Calculated properties

Compound; Space group; System; Theory; Remark; Mean atomic volume [Å³ per atom]; measured
SrMo₀.₃₅W₀.₆₅O₄; I4₁/a, No. 88; random-alloy phase; DFT-r2SCAN; -; 14.7; -
Ge0.756Zn0.244Te; R3m; random alloy; r²SCAN+rVV10; The semilocal gap was 0.06 eV narrower at other k-points than at the end members' valleys, so the gap is too wide by about that; 27.5; -
orthorhombic SmTe₃; Cmcm, No. 63; -; r²SCAN+rVV10; -; 30.7; -
Sc₀.₆₂₅Gd₀.₃₇₅AlO₃; Pnma, No. 62; random-alloy phase; DFT-r2SCAN; -; 9.8; -
Gd₁.₇₅Y₀.₂₅O₃; Ia3̄, No. 206; random-alloy phase; DFT-r2SCAN; -; 15.6; -
TlI; Cmcm; -; r²SCAN+rVV10; -; 38.2; volume 38.86 Å³/atom (diffraction)
MoS₀.₂₂₂Se₁.₇₇₈; P6₃/mmc, No. 194; random-alloy phase; r²SCAN+rVV10; -; 20.4; -
RbCl5; Cm; -; r²SCAN+rVV10; -; 30.3; -
Sr4RuO6; R-3c; -; DFT-r2SCAN; -; 14.8; -
As₁.₅₃₃Bi₀.₄₆₇Te₃; R3̄m, No. 166; random-alloy phase; r²SCAN+rVV10; -; 30.6; -
Hg0.486Zn0.514Te; F-43m; random alloy; r²SCAN+rVV10; -; 31.1; -
Pt₀.₂₅W₀.₇₅Se₂; P6₃/mmc, No. 194; random-alloy phase; r²SCAN+rVV10; The cell didn't keep the structure that is given, since its atoms lie 0.35 Å (rms) from their sites, so its values are those of a distorted form; 21.8; -
ScAg₃Au; I4/m, No. 87; random-alloy phase; DFT-r2SCAN; -; 17.7; -
La0.5Lu1.5O3; Ia-3; random alloy; DFT-r2SCAN; -; 14.9; -
monoclinic CrMnSe₄; C2/m, No. 12; -; r²SCAN+rVV10; -; 20.6; -
orthorhombic FeCaO₃; -; -; r²SCAN+U; -; 10.7; -
Zn₀.₈₈₉Mg₀.₁₁₁Se; F4̄3m, No. 216; random-alloy phase; r²SCAN+rVV10; -; 22.8; -
Mg₀.₅Y₀.₅B₂; P6/mmm, No. 191; random-alloy phase; DFT-r2SCAN; -; 11.0; -
LaPd₂GaSb; P4/nmm, No. 129; random-alloy phase; DFT-r2SCAN; -; 21.3; -
BeSe₀.₇₅₄S₀.₂₄₆; F4̄3m, No. 216; random-alloy phase; DFT-r2SCAN; -; 16.5; -
Ca₄Bi₀.₄₆₇Sb₁.₅₃₃O; I4/mmm, No. 139; random-alloy phase; r²SCAN+rVV10; -; 25.4; -
hexagonal Ru₃CeB₂; P6/mmm, No. 191; -; DFT-r2SCAN; -; 13.1; volume 13.19 Å³/atom (diffraction)
Rh₀.₀₆₂In₀.₉₃₈N; P6₃mc, No. 186; random-alloy phase; DFT-r2SCAN; -; 15.5; -
AgAl₀.₅In₀.₅Te₂; I4̄2d, No. 122; random-alloy phase; r²SCAN+rVV10; -; 31.8; -